| formula | symmetry | method | a [Å] | crystal density [g/cm^3] | average nearest-neighbor distance ⟨d<sub>NN</sub>⟩ [Å] | minimum first-shell coordination distance d<sub>min</sub> of Te [Å] | longest Te–X distance (X = first-shell neighbor) [Å] | observed |
|---|---|---|---|---|---|---|---|---|
| rock-salt SrTe | Fm-3m | GGA-PBEsol | 6.600 | 4.973 | 3.300 | 3.300 | 3.300 | a = 6.659 Å (powder, X-ray diffraction), density = 4.83 g/cm³ (rock-salt) |